As measured, In0.5Ga0.5N (alloy, wurtzite, P63mc) has a band gap of 1.75 eV (film, 295 K, optical absorption). At the PBE+D4 level, the (11-20) surface of InGaN2 (space group P3m1) (8.4 Å film) shows a calculated lowest direct band-gap energy E_dir of 0.797 eV.
At the HSE06@PBE level, the (11-20) surface of CuPt-ordered GaAlAs2 (space group R3m) (12.1 Å film) shows a calculated lowest direct band-gap energy E_dir of 1.923 eV.
In experiments on bulk SnS2 (P-3m1), the smallest direct gap is 2.88 eV (optical measurement). According to r2SCAN+rVV10, the (110) surface of SnS2 (space group I-42d) (8.7 Å film) has a calculated lowest direct band-gap energy E_dir of 1.893 eV.
In the lab, bulk InAs (sphalerite, F-43m) shows a band gap of 0.36 eV (at Γ). At the DFT-r2SCAN level, the InAs (110) surface (film thickness 10.9 Å) shows a calculated lowest direct band-gap energy E_dir of 0.858 eV.
According to HSE06@PBE, the ordered AlP0.4As0.6 (100) surface (space group Imm2) (film thickness 7.9 Å) has a calculated lowest direct band-gap energy E_dir of 1.968 eV.
As measured, bulk Bi2O3 (β, tetragonal, P-421c) has a band gap of 2.58 eV. According to DFT (LDA), the (010) face of bismite (Bi2O3) (film thickness 8.1 Å) has a calculated lowest direct band-gap energy E_dir of 2.590 eV.
According to HSE06@PBE, the MgC2 (001) surface (space group I4/mmm) (film thickness 11.2 Å) has a calculated lowest direct band-gap energy E_dir of 3.849 eV.
Experiment gives Mg0.5Zn0.5O (alloy, P63mc) a band gap of 4.5 eV (film). At the PBEsol+D3(BJ) level, the ordered Mg0.5Zn0.5O (11-20) surface (space group P3m1) (film thickness 8.2 Å) shows a calculated lowest direct band-gap energy E_dir of 2.241 eV.